DFT-PBEsol predicts that the potassium tantalum bismuth sulfide K2TaBiS6 (No. 123) has a calculated bandgap of 0.0 eV. mBJ+SOC gives cubic MgPb2TeO6 (+1.5% biaxial strain in the (001) plane) a calculated bandgap of 3.7 eV. HSE06@PBE predicts that the mercury zinc sulfide Hg3Zn5S8 (No. 156) (+1% biaxial strain in the (0001) plane) has a calculated direct band gap of 1.440 eV. WC gives Ti4GeSi7 (No. 5) an electronic DOS in a window of about ±0.4 eV centered on the Fermi energy of 0.351 states/eV per atom. PET-MAD-S 1.6+D3(BJ) (machine-learned potential) predicts that 8H-SiC (P63mc) (-1.6% uniaxial strain along [1-100]) has an E_strain of 3.428 meV atom⁻¹ and a uniaxial stress σ (positive in tension) of -6.852 GPa. LAK gives the aluminum indium gallium oxide AlInGa2O6 (No. 164) (remark: doubtful: it includes the strain energy of another functional's geometry) a formation enthalpy of -2.3 eV per atom. When unstrained Co3O4 (Fd-3m) is measured, the volume is 9.43 Å³/atom (296 K, diffraction). SevenNet-l3i5 (machine-learned potential) gives spinel Co3O4 (-0.75% biaxial strain in the (111) plane) (remark: not the ground state) a cell volume per atom of 10 A^3/atom. When TiHfO4 (orthorhombic alpha-PbO2 type, disordered, Pbcn) is measured, the formation enthalpy is -2034 kJ/mol (powder, 298 K, oxide-melt solution calorimetry with tabulated oxide enthalpies). MACE-MPA-0+D3(BJ) (machine-learned potential) predicts that the titanium hafnium oxide TiHfO4 (No. 65) has a formation enthalpy of -3.5 eV per atom. PET-OMAD-S+D3(BJ) (machine-learned potential) predicts that the barium strontium titanium oxide BaSrTi2O6 (No. 107) (+1% uniaxial strain along [100]) has a cell volume per atom of 12 A^3/atom. DFT-PBE predicts that intermetallic MgCu4Sn (No. 216) (+1.5% uniaxial strain along [110]) (remark: doubtful) has an electronic DOS in a window of about ±0.2 eV centered on the Fermi energy of 0.153 states/eV per atom. rigid-ion Morse (force field) gives Mg2SnSiO6 (No. 146) (+1.5% uniaxial strain along [0001]) an E_strain of 1.636 meV atom⁻¹ and a uniaxial stress σ (positive in tension) of 3.349 GPa. Experiment gives Mo2Se3Te (alloy, P63/mmc) an optical gap of 1.42 eV (1 layer, photoluminescence peak). PBE+D3(BJ) gives Mo2Se3Te (P3m1) a calculated direct band gap of 0.867 eV. rigid-ion Morse (force field) gives SnSi2O6 (No. 5) a cell volume per atom of 15 A^3/atom. PBE+U gives FeCoC2O6 (No. 148) (-2.4% biaxial strain in the (0001) plane, other dimensions held) an electronic DOS in a window of about ±0.2 eV centered on the Fermi energy of 0.382 states/eV per atom, a DOS spin polarization near E_F of -100 % and a maximum local spin moment of 3.657 μ_B. rSCAN gives In2Ga2P3As (No. 160) (-3% uniaxial strain along [0001]) an electron effective mass m* of 0.18 m_e. DFT-PBEsol gives intermetallic TaAl2 (No. 180) a cell volume per atom of 16 A^3/atom.